First-principles data

Compound; Space group; Case; Functional; Remark; Result; lab value
Hf5Ge3; P63/mcm; -; r²SCAN; -; "lattice constant a 7.942 angstrom; c-axis length 5.525 angstrom"; a = 7.941, c = 5.542 Å (D8_8)
Nb₅Al; No. 65; (010) face, 6.8 Å film; HSE06; -; electron work function 4.87 eV; -
ordered Cd₀.₅Zn₀.₅Se; No. 5; point defect Bi_{Se} (next to 1 Cd and 3 Zn), 1 in 18; PBEsol; doubtful; "total spin magnetic moment of the cell 0.289 μB; maximum site-projected spin moment 0.055 μB"; -
KNa₂YBr₃Cl₃; No. 1; -; LDA; doubtful: it includes the strain energy of another functional's geometry; formation energy from the elements -2.08 eV atom⁻¹; -
Mn3FeB4; Pm; -; PBEsol; -; formation energy from the elements -0.54 eV atom⁻¹; -
ZrTi₂C₃; No. 139; (110) face, 8.9 Å film; PBEsol; -; electronic density of states near the Fermi level (within about 0.2 eV) 0.188 states/eV per atom; -
Zr₂NiAl₈; No. 123; point defect Zr_{Al}⁰ (site 2 of 3), 44-atom cell, from the pure elements; PET-OMAD-S (machine-learned potential); -; defect formation energy 0.34 eV; -
Mg₂OsRuO₈; No. 3; -; MACE-MPA-0 (machine-learned potential); -; formation energy from the elements -1.66 eV atom⁻¹; -
TiRu₆Al₅; No. 65; -; HISS; -; electronic density of states near the Fermi level (within about 0.4 eV) 0.483 states/eV per atom; -
BaH₂SiP₄O₁₄; No. 2; -; HSE06; -; "lattice constant a 4.639 angstrom; unit-cell edge length b 6.645 angstrom; c-axis length 9.181 angstrom"; a = 4.61, b = 6.595, c = 8.975 Å (on the paper's own axes)
VRh₂Ga; No. 123; point defect Ru_{Rh}, 1 in 16; rev-vdW-DF2; doubtful: the result may owe much to the strain of another method's geometry; electronic density of states near the Fermi level (within about 0.4 eV) 0.661 states/eV per atom; -
Fe₃Co₂Ni; No. 99; -; PBEsol+DMFT; -; calculated Eg 0.00 eV; -
W₅Ag₂; No. 12; -; HISS; -; electronic density of states near the Fermi level (within about 0.2 eV) 0.370 states/eV per atom; -
Cs₂MgPbAsP; No. 25; -; r²SCAN-L; -; calculated Eg 0.00 eV; -
MgScPt₄Si₂; No. 38; -; PBEsol; -; electronic density of states near the Fermi level (within about 0.4 eV) 0.298 states/eV per atom; -
GeO₂ (germanium(IV) oxide); No. 9; (010) face, 8.9 Å film; r²SCAN; -; "average distance from each atom to its closest neighbor 1.751 angstrom; film thickness (nucleus to nucleus) 6.095 angstrom; shortest interatomic distance d_min 1.710 angstrom"; -